## tetragonal bismuth copper oxyselenide (BiCuOSe) (space group P4/nmm)
BEEF-vdW results
sound velocity, longitudinal: 3.54 km s⁻¹
shear sound velocity: 1.78 km s⁻¹
Θ_D: 222 K
observed: longitudinal speed of sound 3290 m/s, transverse speed of sound 1900 m/s, Debye temperature 243 K (from elastic constants)

## orthorhombic lanthanum nickel carbide (LaNiC2) (space group Amm2)
PBE results
sound velocity, longitudinal: 5.99 km s⁻¹
shear sound velocity: 3.42 km s⁻¹
Θ_D: 466 K
observed: Debye temperature 445 K (orthorhombic Amm2, calorimetric, low-temperature specific heat)

## rock-salt silver bromide
BLYP results
sound velocity, longitudinal: 2.66 km s⁻¹
shear sound velocity: 1.11 km s⁻¹
Θ_D: 124 K
observed: longitudinal speed of sound 2.9 km/s, Debye temperature 140 K (calorimetric)

## alpha-cesium chloride (space group Pm-3m)
PBE+D3 results
sound velocity, longitudinal: 2.75 km s⁻¹
shear sound velocity: 1.57 km s⁻¹
Θ_D: 157 K
observed: longitudinal speed of sound 2.809 km/s (CsCl type, 298 K, Hill average from single-crystal constants, ultrasonic pulse), transverse speed of sound 1.594 km/s (CsCl type, 286 K, Hill average from single-crystal constants, ultrasonic pulse), Debye temperature 159 K (CsCl structure, 298 K, from elastic constants, from room-temperature elastic constants)

## TiRh (space group P4/mmm)
SCAN results
sound velocity, longitudinal: 5.90 km s⁻¹
shear sound velocity: 2.69 km s⁻¹
Θ_D: 368 K
observed: TiRh (phase not stated): Debye temperature 383 K (calorimetric)

## LaPd2As2 (space group I4/mmm)
PBE results
sound velocity, longitudinal: 4.25 km s⁻¹
shear sound velocity: 2.08 km s⁻¹
Θ_D: 256 K
observed: Debye temperature 261 K (calorimetric, low-temperature specific heat)

## beta-GaS (space group P63/mmc)
rVV10 results
sound velocity, longitudinal: 4.14 km s⁻¹
shear sound velocity: 2.37 km s⁻¹
Θ_D: 261 K
observed: Debye temperature 215 K (hexagonal)

## hcp Tm (space group P63/mmc)
optB88-vdW results
sound velocity, longitudinal: 3.07 km s⁻¹
shear sound velocity: 1.81 km s⁻¹
Θ_D: 193 K
observed: longitudinal speed of sound 3.009 km/s (293 K), transverse speed of sound 1.77 km/s, Debye temperature 200 K

## filled skutterudite LaOs4Sb12
BEEF-vdW results
sound velocity, longitudinal: 4.18 km s⁻¹
shear sound velocity: 2.36 km s⁻¹
Θ_D: 265 K
observed: Debye temperature 270 K (single crystal, calorimetric, relaxation calorimetry)

## half-Heusler CoSbZr
r2SCAN results
sound velocity, longitudinal: 5.68 km s⁻¹
shear sound velocity: 3.26 km s⁻¹
Θ_D: 406 K
observed: longitudinal speed of sound 5.488 km/s (half-Heusler, ceramic), transverse speed of sound 3.144 km/s (half-Heusler, ceramic), Debye temperature 392 K (polycrystal, from elastic constants, from speeds of sound)

## orthorhombic NiSi3Y (space group Cmmm)
LDA results
sound velocity, longitudinal: 7.35 km s⁻¹
shear sound velocity: 4.42 km s⁻¹
Θ_D: 582 K
observed: Debye temperature 466 K (orthorhombic Cmmm, single crystal, calorimetric, thermal relaxation calorimetry)

## bcc chromium
revPBE+D3 results
sound velocity, longitudinal: 7.34 km s⁻¹
shear sound velocity: 4.34 km s⁻¹
Θ_D: 634 K
observed: longitudinal speed of sound 6.65 km/s (isotropic), transverse speed of sound 4.005 km/s (polycrystal, 293 K), Debye temperature 600 K (bulk value)

## alpha-bismuth oxide
PBE results
sound velocity, longitudinal: 3.01 km s⁻¹
shear sound velocity: 1.75 km s⁻¹
Θ_D: 219 K
observed: Debye temperature 316 K (α)

## cubic GdRh (space group Pm-3m)
vdW-DF-cx results
sound velocity, longitudinal: 3.75 km s⁻¹
shear sound velocity: 1.60 km s⁻¹
Θ_D: 199 K
observed: Debye temperature 198 K (CsCl type, polycrystal, calorimetric, heat pulse calorimetry)

## rhombohedral sulfur (space group R-3)
PBE results
remark: it relaxed far from the starting structure
sound velocity, longitudinal: 1.31 km s⁻¹
shear sound velocity: 0.796 km s⁻¹
Θ_D: 73.7 K
observed: S (Fddd): Debye temperature 187.5 K (single crystal, from elastic constants, ultrasonic wave velocities)

## cubic potassium tantalate (KTaO3) (space group Pm-3m)
optB86b-vdW results
sound velocity, longitudinal: 7.30 km s⁻¹
shear sound velocity: 4.30 km s⁻¹
Θ_D: 600 K
observed: Debye temperature 594 K (cubic perovskite, from elastic constants, low-temperature limit)